Calculations on InNa7O4 in P2/m with MACE-MPA-0 (machine-learned potential) (remark: doubtful: it relaxed to a cell whose proportions differ from the given one's by over 8%; without LO-TO splitting) yield a highest optical phonon frequency at Γ of 438 cm^-1.
Calculations on tetragonal CsSnI2Br in P4/mmm ((001) in-plane biaxial strain of +2.4%) with DFT-LDA (remark: without LO-TO splitting) yield a highest optical phonon frequency at Γ of 69 cm^-1.
In the lab, unstrained Si3N4 (P31c) shows a highest zone-centre phonon of 1034 cm⁻¹ (powder, Raman spectroscopy at room temperature). Calculations on alpha-Si3N4 in P31c (-0.5% biaxial strain in the (10-10) plane) with DFT (PBEsol) (remark: without LO-TO splitting) yield a highest optical phonon frequency at Γ of 1022 cm^-1.
Calculations on an ultrathin sheet of dibismuth tritelluride (Bi2Te3) (in-plane strain: +0.75%, biaxial) with r2SCAN meta-GGA (remark: without LO-TO splitting) yield a highest optical phonon frequency at Γ of 144 cm^-1.
Experiment gives KLuS2 (R-3m) at ambient pressure a highest zone-centre phonon of 287 cm⁻¹ (single crystal, 300 K, Raman). With DFT (PBE), we obtain for rhombohedral potassium lutetium sulfide (KLuS2) in R-3m (pressure: 2 GPa) (remark: without LO-TO splitting) a highest optical phonon frequency at Γ of 284 cm^-1.
Calculations on tetragonal Na2PdI6 in I4/mmm with DFT (PBE) (remark: without LO-TO splitting) yield a highest optical phonon frequency at Γ of 203 cm^-1.
With DFT (PBEsol), we obtain for cubic ZrTa2 in Fd-3m (remark: without LO-TO splitting) a highest optical phonon frequency at Γ of 228 cm^-1.
Calculations on trigonal In2AlP3 in P3m1 with r²SCAN+rVV10 (remark: without LO-TO splitting) yield a highest optical phonon frequency at Γ of 437 cm^-1.
With PET-MAD-S 1.6+D3(BJ) (machine-learned potential), we obtain for CaHgF2I2 in R-3m (remark: without LO-TO splitting) a highest optical phonon frequency at Γ of 450 cm^-1.
Calculations on rock-salt ScS in Fm-3m with DFT (PBE) (remark: without LO-TO splitting) yield a highest optical phonon frequency at Γ of 304 cm^-1.
With PET-OMAD-S+D3(BJ) (machine-learned potential), we obtain for WMoS2Te2 in P-6m2 (+1% uniaxial strain along [0001]) (remark: without LO-TO splitting) a highest optical phonon frequency at Γ of 426 cm^-1.
Calculations on ScZnInO4 in R3m with MACE-MPA-0 (machine-learned potential) (remark: without LO-TO splitting) yield a highest optical phonon frequency at Γ of 648 cm^-1.
Measurements on MoSSe (Janus 2H-type monolayer, P3m1) find a highest zone-centre phonon of 441 cm⁻¹ (monolayer, 298 K, Raman). With PBE+D3(BJ), we obtain for hexagonal MoSSe in P63mc (uniaxial strain ∥ [1-100]: +1.6%) (remark: without LO-TO splitting) a highest optical phonon frequency at Γ of 435 cm^-1.
With optB88-vdW, we obtain for rhombohedral ReSSe in R3m (remark: without LO-TO splitting) a highest optical phonon frequency at Γ of 350 cm^-1.
Measurements on Sn (diamond cubic (alpha-Sn), Fd-3m) find a highest zone-centre phonon of 198 cm⁻¹ (film, 300 K, Raman spectroscopy). With r2SCAN meta-GGA, we obtain for α-Sn in Fd-3m (remark: without LO-TO splitting) a highest optical phonon frequency at Γ of 191 cm^-1.
Experimentally, unstrained BN (hexagonal, AA' stacking, P63/mmc) has a highest zone-centre phonon of 1367 cm⁻¹ (infrared spectroscopy). Calculations on h-boron nitride ((0001) in-plane biaxial strain of +2%, no out-of-plane cell relaxation) with GFN1-xTB (tight binding) (remark: without LO-TO splitting) yield a highest optical phonon frequency at Γ of 1140 cm^-1.
Calculations on cubic Li6CaCl8 in Fm-3m with SevenNet-0 (machine-learned potential) (remark: without LO-TO splitting) yield a highest optical phonon frequency at Γ of 339 cm^-1.
With PET-OMat-S (machine-learned potential), we obtain for monoclinic SnC5Si2 in Cm (remark: without LO-TO splitting) a highest optical phonon frequency at Γ of 979 cm^-1.
When unstrained MgO (rocksalt, Fm-3m) is measured, the highest zone-centre phonon is 396.5 cm⁻¹ (single crystal, 295 K, infrared reflectance). With PET-OMat-S (machine-learned potential), we obtain for tetragonal magnesium monoxide (MgO) in P42/mnm (fixed ZnO cell) (remark: without LO-TO splitting) a highest optical phonon frequency at Γ of 591 cm^-1.
With MACE-MPA-0 (machine-learned potential), we obtain for tetragonal LaFeSi in P4/nmm (+1% [110] uniaxial strain, lateral dimensions fixed) (remark: without LO-TO splitting) a highest optical phonon frequency at Γ of 335 cm^-1.
Calculations on Al4TeSeS2 in P3m1 (at 3 GPa) with rVV10 (remark: without LO-TO splitting) yield a highest optical phonon frequency at Γ of 466 cm^-1.
Calculations on rhombohedral Mg3Zn2O5 in R-3m with rigid-ion Morse (force field) (remark: without LO-TO splitting) yield a highest optical phonon frequency at Γ of 722 cm^-1.
Calculations on rhombohedral MgHgSeTe in R3m with DFT (PBEsol) (remark: without LO-TO splitting) yield a highest optical phonon frequency at Γ of 248 cm^-1.
With EAM (force field), we obtain for tetrataenite (NiFe) (shear strain of +5.4% between the [110] and [001] directions) (remark: without LO-TO splitting) a highest optical phonon frequency at Γ of 564 cm^-1.
Calculations on cubic zirconium(IV) carbide (ZrC) in Fm-3m (fixed TaC cell) with DFT (PBE) (remark: without LO-TO splitting) yield a highest optical phonon frequency at Γ of 566 cm^-1.
Calculations on cubic Hf3CrN4 in Pm-3m with MACE-MPA-0 (machine-learned potential) (remark: without LO-TO splitting) yield a highest optical phonon frequency at Γ of 446 cm^-1.
With PET-OMAD-S (machine-learned potential), we obtain for NiAs-type nickel bismuthide (uniaxial strain ∥ [0001]: -2%) (remark: without LO-TO splitting) a highest optical phonon frequency at Γ of 232 cm^-1.
Calculations on La2YAl3O9 in Cmmm with SevenNet-0 (machine-learned potential) (remark: without LO-TO splitting) yield a highest optical phonon frequency at Γ of 760 cm^-1.
Calculations on AgAl3 in Pm-3m with DFT (PBE) (remark: without LO-TO splitting) yield a highest optical phonon frequency at Γ of 269 cm^-1.
Experiment gives CrSi2 (P6222) a highest zone-centre phonon of 456 cm⁻¹ (the highest Raman-active mode, at 295 K, by Raman spectroscopy, on a single crystal). Calculations on CrSi2 in P6422 (at 4.5 GPa) with PET-OMat-S+D3(BJ) (machine-learned potential) (remark: without LO-TO splitting) yield a highest optical phonon frequency at Γ of 505 cm^-1.
Calculations on tetragonal B3P2As in I-4m2 (uniaxial strain ∥ [100]: -0.5%) with r2SCAN meta-GGA (remark: without LO-TO splitting) yield a highest optical phonon frequency at Γ of 796 cm^-1.
Calculations on rhombohedral MgPbO3 in R3c with DFT (PBEsol) (remark: without LO-TO splitting) yield a highest optical phonon frequency at Γ of 563 cm^-1.